DFT results

1. Rb2TeI2Cl4 (I4/mmm): HSE06 theoretical minimum direct energy gap 2.66 eV
2. CuTaO3 (R-3c): r²SCAN theoretical electronic band gap 0.90 eV [measured: band gap 2.23 eV (powder, diffuse reflectance)]